DFT results

Mg3Al (#225) was studied in TM, where its average volume per atom equals 20.0 Å^3/atom. Within r2SCAN, K4H2ClBr (#10) (at 6 GPa) is found to have an average volume per atom of 22.2 Å^3/atom. AgGa (#166) was studied in r2SCAN, where its average volume per atom equals 17.0 Å^3/atom. In the lab, AgGa (Pm-3m) shows a volume of 15.94 Å³/atom (diffraction). Within HSE06, SrCu3 (R-3m) is found to have an average volume per atom of 20.7 Å^3/atom.